DFT results

With WC, we obtain for Na3YCl6 [R-3] a theoretical band gap of 5.3 eV.

With r²SCAN, we obtain for the triclinic Cu<sub>5</sub>Pt<sub>4</sub>Co(100) surface [P-1, triclinic] (8.5 Å thick film) a net spin moment of 0.3 μB/atom.

Calculations on LiNbO3-type ZnGeO<sub>3</sub> with DFT-LDA yield a theoretical width of the largest electronic gap close to E<sub>F</sub> of 1.778 eV and a theoretical E<sub>LUMO</sub> − E<sub>HOMO</sub> of 1.778 eV.

With HSE, we obtain for the tetragonal Ag<sub>2</sub>TeI<sub>4</sub>(100) surface [I4/m, tetragonal] (12.0 Å thick film) a theoretical smallest valence-to-conduction band gap at the same k-point of 1.939 eV.

With MACE-MPA-0 (machine-learned potential), we obtain for Na substituting for Rb in Rb2MnSe2 [Ibam] (1 in 12) (remark: not the ground state) a ΔE<sub>sub</sub> of 0.5 eV.

Calculations on the tetragonal TaMgGe(100) surface [P4/nmm, tetragonal] (11.9 Å thick film) with vdW-DF3-opt2 (remark: doubtful: it includes the strain energy of another functional's geometry) yield a surface formation energy of 1.8 J/m^2.

Calculations on Ti4Hf3C3N4 [I4mm] with PET-MAD-S 1.6 (machine-learned potential) yield a stiffness matrix element C44 of 139.9 GPa and a ν<sub>H</sub> of 0.218.

Calculations on neutral antisite Ga on the Al sublattice (Ga<sub>Al</sub>) in rhombohedral AlGaSe<sub>3</sub> [R3c, rhombohedral] (30-atom cell, μ<sub>i</sub> = μ<sub>i</sub>(pure element)) with GGA-PBEsol (remark: doubtful) yield a defect formation enthalpy ΔH<sub>f</sub> of 0.9 eV.

Calculations on trigonal K<sub>2</sub>CsAt<sub>3</sub> [P-3m1, trigonal] with MS-PBEl (remark: doubtful: it includes the strain energy of another functional's geometry) yield a ΔE<sub>f</sub> of -1.6 eV per atom.

Calculations on hexagonal Ni<sub>3</sub>ZnMg<sub>4</sub>O<sub>8</sub> [P-6m2, hexagonal] with HISS yield a theoretical band gap of 3.7 eV.

With GGA-PBEsol, we obtain for a neutral Li interstitial (Li<sub>i</sub>) in triclinic Ag<sub>3</sub>As<sub>2</sub>O<sub>8</sub> [P-1, triclinic] (supercell size: 26 atoms) a DOS near E<sub>F</sub> (about ±0.4 eV) of 0.298 states/eV per atom.

Calculations on a neutral P vacancy (site 2 of 7) in In7AlP7As [Pm] (32-atom cell) with HSE yield a theoretical E<sub>LUMO</sub> − E<sub>HOMO</sub> of 0.000 eV.

Calculations on monoclinic TaCl<sub>3</sub>Br [C2/m, monoclinic] with MACE-MPA-0+D3(BJ) (machine-learned potential) yield a ΔE<sub>f</sub> of -1.4 eV per atom.

Calculations on the (110) surface of Y5Bi4S [I4/m] (13.6 Å film) with HSEsol yield a theoretical band gap of 0.0 eV.

Calculations on Na substituting for Ca (Na<sub>Ca</sub>) in tetragonal Au<sub>2</sub>Mg<sub>4</sub>Ca [P4<sub>2</sub>/mnm, tetragonal] (1-in-4 replacement) with TM yield a DOS near E<sub>F</sub> (about ±0.4 eV) of 0.385 states/eV per atom.

With revTPSS, we obtain for the monoclinic MoYN<sub>3</sub>(010) surface [P2<sub>1</sub>/m, monoclinic] (7.3 Å thick film) (remark: doubtful: it includes the strain energy of another functional's geometry) a surface formation energy of 1.1 J/m^2.

Calculations on the (11-20) surface of KClF2 [R-3m] (10.8 Å film) with HSE yield an average nearest-neighbor distance of 2.046 angstrom, a film thickness (nucleus to nucleus) of 8.565 angstrom and a minimum interatomic distance of 1.846 angstrom.

Calculations on Cu3Au-type Pt<sub>3</sub>Mg with r²SCAN yield a DOS near E<sub>F</sub> (about ±0.2 eV) of 0.853 states/eV per atom and a mean magnitude of the group velocity on the Fermi surface of 4.641 10⁵ m/s.

Calculations on tetragonal Lu<sub>2</sub>Si<sub>2</sub>O<sub>7</sub> [P4<sub>1</sub>2<sub>1</sub>2, tetragonal] with HSE yield a theoretical width of the largest electronic gap close to E<sub>F</sub> of 6.993 eV and a theoretical E<sub>LUMO</sub> − E<sub>HOMO</sub> of 6.993 eV. Experimentally, Lu2Si2O7 (C2/m) has an optical gap of 7.15 eV (10 K, exciton peak in synchrotron VUV luminescence excitation).

With PET-OMat-S (machine-learned potential), we obtain for Bi substituting for Sn (Bi<sub>Sn</sub>) (site 2 of 3) in trigonal Sn<sub>3</sub>Pb<sub>3</sub>SSe<sub>5</sub> [P3m1, trigonal] (1-in-12 replacement) a ΔE<sub>sub</sub> of 0.4 eV.

With HSE, we obtain for the rhombohedral Al<sub>6</sub>PtLa<sub>2</sub>Si<sub>4</sub>(10-11) surface [R-3m, rhombohedral] (3.6 Å thick film) (remark: doubtful) a DOS near E<sub>F</sub> (about ±0.2 eV) of 0.432 states/eV per atom.

Calculations on Te substituting for Ta (Te<sub>Ta</sub>) in cubic double perovskite TaAlSr<sub>2</sub>O<sub>6</sub> (1-in-4 replacement) with MS1 (remark: doubtful: it includes the strain energy of another functional's geometry) yield a ΔE<sub>sub</sub> of 8.1 eV.

With r²SCAN, we obtain for tetragonal Bi<sub>5</sub>Ba<sub>8</sub>Te [I-4, tetragonal] a unit-cell edge length a of 10.65 angstrom and a c of 10.65 angstrom.

With GGA-PBEsol, we obtain for orthorhombic Ga<sub>2</sub>Ta<sub>4</sub>N [Pbam, orthorhombic] a volume of 15 A^3/atom.

With rSCAN, we obtain for tetragonal Mg<sub>5</sub>S<sub>4</sub>Se [I4/mmm, tetragonal] a hole effective mass (harmonic mean over directions) of 0.505 mₑ.

Calculations on a neutral Pt vacancy (site 1 of 4) in MoPt9Cu2 [P4/mmm] (48-atom cell) with r²SCAN yield a mean outward relaxation of the nearest neighbours around the defect of -0.074 angstrom and a maximum atomic displacement in the host lattice of 0.099 angstrom.

With r²SCAN, we obtain for monoclinic Li<sub>3</sub>PTe<sub>2</sub>Se<sub>2</sub> [Pc, monoclinic] (remark: doubtful) a conduction-band effective mass of 0.69 mₑ.

Calculations on Sc substituting for Zr (Sc<sub>Zr</sub>) in tetragonal FeMnZrP<sub>2</sub> [I-4m2, tetragonal] (1-in-5 replacement) with HSE yield a DOS near E<sub>F</sub> (about ±0.4 eV) of 0.300 states/eV per atom.

With PBEsol+D3, we obtain for a neutral vacancy on the As sublattice (V<sub>As</sub>) (site 3 of 5) in triclinic GaIn<sub>7</sub>P<sub>3</sub>As<sub>5</sub> [P1, triclinic] (32-atom cell, μ<sub>i</sub> = μ<sub>i</sub>(pure element)) (remark: doubtful: it includes the strain energy of another functional's geometry) a defect formation enthalpy ΔH<sub>f</sub> of 2.5 eV.

With r²SCAN, we obtain for tetragonal GaAl<sub>3</sub>Ni<sub>4</sub>Y<sub>8</sub> [I4/mmm, tetragonal] a volume of 21 A^3/atom.

Calculations on Sn substituting for Ge (Sn<sub>Ge</sub>) in kesterite-type ZnCu<sub>2</sub>GeS<sub>4</sub> (1-in-4 replacement) with DSH yield a theoretical width of the largest electronic gap close to E<sub>F</sub> of 2.102 eV and a theoretical E<sub>LUMO</sub> − E<sub>HOMO</sub> of 2.102 eV. As measured, undoped ZnCu2GeS4 (I-4) has a band gap of 2.11 eV (10 K, optical transmission).

With r²SCAN, we obtain for the orthorhombic ZnSe(010) surface [Pmmn, orthorhombic] (12.3 Å thick film) an ionisation energy of 5.9 eV. Experimentally, ZnSe (phase not stated) has an ionisation energy of 6.82 eV (photothreshold).